Computed values

According to HSE06 hybrid DFT, monoclinic La₄S₂TeSeH₄ (space group No. 12) has a theoretical E_gap of 2.73 eV.
According to HISS, orthorhombic CoIrMoW (space group No. 47) (+2.4% biaxial strain in (001), no Poisson relaxation) has a theoretical E_gap of 0.00 eV.
According to GLLB-SC, orthorhombic Al₂GaN₃ (space group No. 44) (under 9 GPa) has a theoretical E_gap of 5.55 eV. Experimentally, Al2GaN3 (alloy, P63mc) has a band gap of 4.87 eV (film, optical transmittance and reflectance).
According to HSE06 hybrid DFT, monoclinic In₂ZnHf (space group No. 12) has a theoretical E_gap of 0.00 eV.
At the HSE06 hybrid DFT level, TiAl5 (space group C2/m) (on the lattice of NiAl5) shows a theoretical E_gap of 0.00 eV.
According to LDA+SOC, Ir3Ru (space group Pm-3m) has a theoretical E_gap of 0.00 eV.
At the HSE06 hybrid DFT level, tetragonal AuPO₄ (space group No. 82) shows a theoretical E_gap of 3.31 eV.
According to PBE0, tetragonal InCd₂AgS₄ (space group No. 121) has a theoretical E_gap of 2.43 eV.
According to r2SCAN meta-GGA, antiperovskite AuCa₃N (ε_[001] = +1.2%, uniaxial) has a theoretical E_gap of 0.00 eV.
According to DFT-LDA, tetragonal Al₃CaSr₂ (space group No. 123) (lattice fixed to that of Sr₂CaMg₃) has a theoretical E_gap of 0.00 eV.
At the r²SCAN+SOC level, hexagonal SnAuY (space group No. 186) shows a theoretical E_gap of 0.00 eV.
At the DD-r²SCANH level, cubic CoSbS (space group No. 198) shows a theoretical E_gap of 1.10 eV. In the lab, CoSbS (Pbca) shows a band gap of 0.62 eV (single crystal, 10 K, absorption edge in optical conductivity).
At the DD-r²SCANH level, zinc-blende AlP (ε_[110] = +2%, uniaxial) shows a theoretical E_gap of 2.38 eV. When unstrained AlP (zincblende, F-43m) is measured, the band gap is 2.45 eV (298 K, indirect).
According to LAK, orthorhombic Sn₃SiGe₄ (space group No. 38) has a theoretical E_gap of 0.00 eV.
According to DD-r²SCANH, monoclinic In₃AlGeO₈ (space group No. 8) has a theoretical E_gap of 4.13 eV.
According to HSE06 hybrid DFT, CaHgO2 (space group R-3m) (+3% uniaxial strain along [11-20]) has a theoretical E_gap of 3.85 eV.
According to HSE06+D3, rhombohedral Sb₂Se₂Te (space group No. 166) has a theoretical E_gap of 0.87 eV.
At the evGW0@r²SCAN level, trigonal SnHfS₄ (space group No. 156) ((0001) plane strained biaxially by +0.75%) shows a theoretical E_gap of 2.31 eV.
At the HISS level, rhombohedral P₄Te₃ (space group No. 166) (under 1.5 GPa) shows a theoretical E_gap of 0.00 eV.
According to HSE06 hybrid DFT, HfNi2Ga (space group Fm-3m) has a theoretical E_gap of 0.00 eV.
According to DD-r²SCANH, orthorhombic Sr₄SSe₃ (space group No. 47) (lattice fixed to that of Ba₄SSe₃) has a theoretical E_gap of 4.12 eV.
At the vdW-DF3-opt2 level, orthorhombic Mg₂Cd₂STe₃ (space group No. 38) shows a theoretical E_gap of 0.93 eV.
According to HSE06 hybrid DFT, TlSbF4 (space group C2) (-1% biaxial strain in the (001) plane) has a theoretical E_gap of 5.45 eV.
According to OFR2, tetragonal W₃Al (space group No. 123) has a theoretical E_gap of 0.00 eV.
According to DD-RSH-CAM, MgHgZn2S4 (space group R3m) (-2.4% biaxial strain in the (0001) plane) has a theoretical E_gap of 2.42 eV.
According to HSE06 hybrid DFT, MgCdGe2P4 (space group I-4) (on the lattice of MgCdSi2P4) has a theoretical E_gap of 1.98 eV.
At the Hartree-Fock level, monoclinic Mg₂SnNa₂Te₄ (space group No. 12) shows a theoretical E_gap of 5.64 eV.
According to DD-r²SCANH, InVO4 (space group Cmcm) (-0.8% uniaxial strain along [100]) has a theoretical E_gap of 5.90 eV.
According to DFT (PBEsol), tetragonal Al₄GaP₅ (space group No. 82) ((110) plane strained biaxially by +0.5%) has a theoretical E_gap of 1.41 eV.
At the PBEsol0 level, MgZrN2 (space group R-3m) (-3% biaxial strain in the (0001) plane, other dimensions held) shows a theoretical E_gap of 2.39 eV.
According to HISS, tetragonal Pt₄GeSi (space group No. 123) has a theoretical E_gap of 0.00 eV.
At the MVS level, rhombohedral LaK₂RbCl₆ (space group No. 146) (ε_[0001] = +4.5%, uniaxial) shows a theoretical E_gap of 5.52 eV.